r²SCAN+rVV10 predicts that a neutral V(S) center (site 5 of 5) in Zr2Sn2S7Se (Pm) (24-atom host supercell, chemical potentials taken from the elemental phases) (remark: doubtful: it includes the strain energy of another functional's geometry) has a formation enthalpy of 1.72 eV. PET-OMat-S (machine-learned potential) gives a Sn(Zr) center (next to 3 S and 3 Se) in a sheet of Zr2TiS3Se3 (1-in-6 replacement) a ΔE_sub of 3.76 eV. HSE06 hybrid DFT gives Au4Al3 (I4/mmm) an electronic density of states near the Fermi level (within about 0.4 eV) of 0.162 states/eV per atom. vdW-DF-cx gives a Mn(Cd) center (site 3 of 5) in Cd5Hg2S6Se (Imm2) (1-in-10 replacement) a total magnetization of the cell of 5 Bohr magnetons and a max. atomic spin moment m_s of 4.370 Bohr magnetons. vdW-DF2 predicts that a Ba(Ca) center in CaY3 (P6_3/mmc) (1-in-6 replacement) (remark: doubtful: it includes the strain energy of another functional's geometry) has a ΔE_sub of 0.45 eV. r2SCAN meta-GGA gives TiVSi4 (001) (C2/m) (14.2 Å thick film) a surface formation energy of 1.37 J/m2. DFT (PBEsol) predicts that an As(S) center (site 2 of 2) in CdHg3S2Te2 (R3m) (x_As = 12.5%) has a computed occupied-unoccupied gap of 0.000 eV. DFT (PBEsol) predicts that SnSiO4 (C222_1) has a static dielectric constant ε_0 of 5.5. r2SCAN meta-GGA gives MgYHgTl (110) (F-43m) (15.3 Å thick film) (remark: doubtful: it includes the strain energy of another functional's geometry) a surface formation energy of 0.68 J/m2. PET-OMat-S (machine-learned potential) predicts that Fe3RuP4 (C2) has a modulus of rigidity (Hill average) of 55.37 GPa, a Young's modulus E in the Hill approximation of 151.3 GPa, a highest zone-center phonon frequency of the computed cell of 447.6 cm^-1, a ΔH_mix relative to RuP (Immm) and FeP (Immm) of 30.65 meV atom⁻¹, a Poisson's ratio from the Hill-averaged bulk and shear moduli of 0.366 and a v_L (polycrystal) of 6.262 km s⁻¹. HLE17 predicts that the (11-20) surface of Ga4NP2As (P3m1) (9.3 Å film) (remark: doubtful: the cells may differ in a second way, such as a distortion that only some of them made, so their differences needn't come from the stated change) has an ionization potential (IP) of 6.21 eV. PET-OMat-S (machine-learned potential) gives ScZr5Ru4 (P4/mmm) a mean atomic volume of 18.7 Å³/atom. r2SCAN meta-GGA predicts that a neutral O(i) center in Ca5Mg (P4/mmm) (Ca-rich environment, 24 atoms per supercell) has a formation enthalpy of -5.68 eV. DFT-LDA gives a La(Ti) center (15-fold site) in Ti5Sn3 (P6_3/mcm) (1-in-20 replacement) (remark: doubtful: it includes the strain energy of another functional's geometry) a ΔE_sub of 0.53 eV. PET-OMat-S (machine-learned potential) gives HfPtPd2 (I4/mmm) a lowest zone-centre optic mode frequency (negative when imaginary) of 103.4 cm^-1. r²SCAN+rVV10 gives BaYAgSe3 (Cmcm) a mean atomic volume of 26.7 Å³/atom. When it is measured, the volume is 26.36 Å³/atom (diffraction).